ordered HfSe1.5Te0.5 (No. 164) by optB88-vdW -> density of states within about 0.4 eV of the Fermi level 0.174 states/eV per atom
(110) Cs1 K1 Te3 surface (No. 36), 20.8 Å thick by PBE -> surface energy 0.13 J/m²
hexagonal La2O3 (P-3m1), under +1% of biaxial strain in the (0001) plane by HSE06 -> computed widest gap near the Fermi level 5.201 eV, computed gap between filled and empty levels 5.201 eV [expt.: unstrained La2O3 (P-3m1): band gap = 6.0 eV (indirect, approximate)]
TaMoS4, sheet by LDA -> density of states within about 0.4 eV of the Fermi level 0.489 states/eV per atom
C1 N3 Ti4 (No. 166), neutral Ti-site vacancy (V_Ti) (next to 3 C and 3 N), 32-site supercell, all Δμ = 0 relative to the elemental phases by PBEsol -> formation energy 5.90 eV
L21 LuCu2In, Al incorporated on the In sublattice (Al_In), sublattice concentration 1/8 by PBE (remark: doubtful) -> density of states within about 0.4 eV of the Fermi level 0.337 states/eV per atom
2H-WSe2 (P63/mmc), Cl substituting for Se, under +4.5% of biaxial strain in the (0001) plane, 1 in 16 by PBE+D3(BJ) -> lattice constant a 3.428 Å, lattice constant c 12.52 Å, mean distance from the doped site to its 3 nearest neighbours 2.514 Å, change in volume per atom -0.444 %
(10-10) Hg2 Na1 surface (No. 191), 13.4 Å thick by r2SCAN+D4+SOC (remark: doubtful: it includes the strain energy of another functional's geometry) -> surface energy 0.68 J/m²
Bi1 Sb1 Te3 (No. 160) by PBE+D3(BJ) (remark: doubtful: the gap is so narrow that the bands may be crossed or inverted) -> computed band gap 0.08 eV
(010) Al1 Ga3 N3 P1 surface (No. 8), 8.3 Å thick by r2SCAN+rVV10 -> electron affinity 3.66 eV
InGaAs2 (Pmn21), (100) surface, 6.2 Å film by HSEsol -> computed band gap 0.92 eV [expt.: bulk Ga0.5In0.5As (alloy, F-43m): band gap = 0.81 eV]
cubic Laves phase ZrV2, Ru incorporated on the vanadium sublattice (Ru_V), sublattice concentration 1/16 by optB88-vdW (remark: doubtful) -> density of states within about 0.4 eV of the Fermi level 1.474 states/eV per atom
Au1 Ti4 Zn1 (No. 12) by WC -> density of states within about 0.4 eV of the Fermi level 0.762 states/eV per atom
ordered Sb2S1.5Te1.5 (No. 8), 2D sheet, 1L by HSE06@PBE -> computed band gap 1.20 eV
(100) C1 Hf1 Si1 Ti1 surface (No. 31), 9.1 Å thick by PBEsol -> mean distance to the nearest neighbour 2.010 Å, distance between the film's outermost nuclei 8.343 Å, shortest distance between two atoms 1.883 Å
Pt2Pd4GeSi2 (Amm2), (110) surface, 5.2 Å film by r²SCAN (remark: doubtful: it includes the strain energy of another functional's geometry) -> surface energy 1.49 J/m²
M-yttrium orthotantalate (No. 15) by PBE -> density 7.362 g/cm³, mean distance to the nearest neighbour 1.976 Å, lattice constant a 7.029 Å, lattice constant b 11.07 Å, lattice constant c 5.095 Å, β of the conventional cell 130.6 ° [expt.: b = 10.931 Å (powder X-ray diffraction, on the paper's own axes); YTaO4 (phase not stated): density = 7.5 g/cm³ (Nb-activated phosphor)]
(0001) Mo2 W1 surface (No. 164), 8.2 Å thick by EAM (force field) -> surface energy 2.89 J/m²
C1 Si5 (No. 12), B incorporated on the Si sublattice (B_Si) (site 1 of 3), 2.5% B-doped by PBE -> density of states within about 0.4 eV of the Fermi level 0.098 states/eV per atom
C2 Ge1 Si2 Sn1 (No. 156) by PBEsol -> lattice constant a 3.487 Å, lattice constant c 8.769 Å
(001) indium monochloride surface (No. 63), 11.2 Å thick by PET-MAD-S 1.6 (machine-learned potential) -> surface energy 0.17 J/m²
(11-20) S1 Se1 Te1 Zn3 surface (No. 156), 8.1 Å thick by MACE-MPA-0 (machine-learned potential) -> surface energy 0.21 J/m²
Fe1 Li1 P1 (No. 129), neutral P-site vacancy (V_P), supercell size: 24 atoms by PBE -> mean outward shift of the defect site's first shell of neighbours -0.130 Å, largest shift of a host atom 0.130 Å
ordered Sr0.6Ca0.4O (No. 12), Ba incorporated on the Sr sublattice (Ba_Sr) (site 2 of 2), sublattice concentration 1/9 by PBE (remark: doubtful: it includes the strain energy of another functional's geometry) -> substitution energy 0.90 eV